Simulation summary

SnZnRb$_{2}$Te$_{4}$ (space group I-42m), in the Rb$_{2}$CdSnTe$_{4}$ lattice by HSE06 => computed bandgap 1.60 eV
C4H5N3O2 (space group P1) by HSE12 => computed bandgap 3.59 eV
Li$_{2}$IrHg (space group I4/mmm) by PBEsol => computed bandgap 0.00 eV
GaInCdGeN$_{4}$ (space group I-4), ε_[100] = -2%, uniaxial by SOGGA11-X => computed bandgap 3.62 eV
SnMnSe$_{4}$ (space group P2/m), spin spiral with a rotation angle of 90° by HSE06 => computed bandgap 0.00 eV
Co$_{8}$AgNiPt$_{2}$ (space group P2/m), ε_[010] = -2%, uniaxial by HISS => computed bandgap 0.00 eV
Co$_{2}$YSi$_{2}$ (space group I4/mmm), at 20 GPa by AM05 => computed bandgap 0.00 eV
AlPt$_{2}$Mn (space group Cmmm) by LDA (VWN) (remark: not the ground state) => computed bandgap 0.00 eV
Zn$_{5}$NiTi$_{2}$ (space group I4/mmm) by HISS => computed bandgap 0.00 eV
CaSc2FeO6 (space group R-3) by HSEsol => computed bandgap 2.87 eV
C$_{6}$H$_{4}$FN$_{3}$ (space group Fdd2) by DD-r2SCANH+SOC => computed bandgap 5.80 eV
C$_{13}$H$_{10}$N$_{4}$O$_{5}$ (space group C2), biaxial ε$_{∥}$ = +3%, (010) plane by rVV10 => computed bandgap 1.71 eV
C14H4Te12 (space group P21) by mTASK => computed bandgap 1.22 eV
magnesium hexafluorozirconate (MgZrF$_{6}$) (space group P4/mmm), (001) plane strained biaxially by +2.4%, remaining dimensions unchanged by LDA => computed bandgap 0.00 eV
Li$_{4}$Si$_{2}$S$_{5}$O (space group Cm) by HSE06 => computed bandgap 2.24 eV
B20 manganese monosilicide, ε_[001] = +1%, uniaxial by PBEsol => computed bandgap 0.00 eV [experiment: unstrained MnSi (P213): band gap 0 eV (a metal, no gap)]
Cu$_{2}$BaSiSe$_{4}$ (space group I222), ε_[100] = +0.8%, uniaxial by GLLB-SC => computed bandgap 2.29 eV [experiment: unstrained Cu2BaSiSe4 (trigonal): band gap 2.62 eV (single crystal)]
CaB$_{2}$Te$_{4}$ (space group I4/m) by r2SCAN => computed bandgap 0.71 eV
PbHfSiO5 (space group C2/c), +1.5% biaxial strain in the (100) plane by M11 => computed bandgap 9.97 eV
SnTaHfSe$_{6}$ (space group P3m1) by LDA => computed bandgap 0.00 eV
Ru4CoIr7 (space group C2), -3.6% uniaxial strain along [010], other dimensions held by r2SCAN => computed bandgap 0.00 eV
C$_{16}$H$_{10}$HgN$_{4}$O$_{2}$ (space group P-1), at 4.5 GPa by r2SCAN+D3(BJ) => computed bandgap 1.60 eV
CdZn4Se5 (space group I-4m2), on the lattice of PbZn4Se5 by HSE06 => computed bandgap 1.78 eV [experiment: Cd0.2Zn0.8Se (alloy, zincblende, F-43m): band gap 2.37 eV (film, 300 K, spectroscopic ellipsometry)]
SnIr$_{2}$Cr (space group Fm-3m) by PBEsol+DMFT => computed bandgap 0.00 eV
cesium tetrafluoroantimonate(III) (CsSbF$_{4}$) (space group C2) by DSH => computed bandgap 8.02 eV
Al$_{2}$Pt$_{4}$MnCr (space group P4mm) by AM05 => computed bandgap 0.00 eV
iodine pentafluoride (IF$_{5}$) (space group Cmc2$_{1}$), at 2 GPa by HSE06+D3 => computed bandgap 6.27 eV
Sn$_{2}$Al$_{3}$RhLa$_{3}$ (space group P-62m) by PBEsol => computed bandgap 0.00 eV
germanium diselenide (GeSe$_{2}$) (space group I-42d) by TASK => computed bandgap 2.61 eV [experiment: GeSe2 (amorphous, glass): optical gap 2.24 eV (approximate)]
SnZrLaKO$_{6}$ (space group I-4) by PBEsol => computed bandgap 3.79 eV
Pb$_{2}$KRbP$_{2}$ (space group P3m1) by M06-SX => computed bandgap 0.89 eV
C10H6Te2 (space group P-1) by HSE06+D3 => computed bandgap 2.78 eV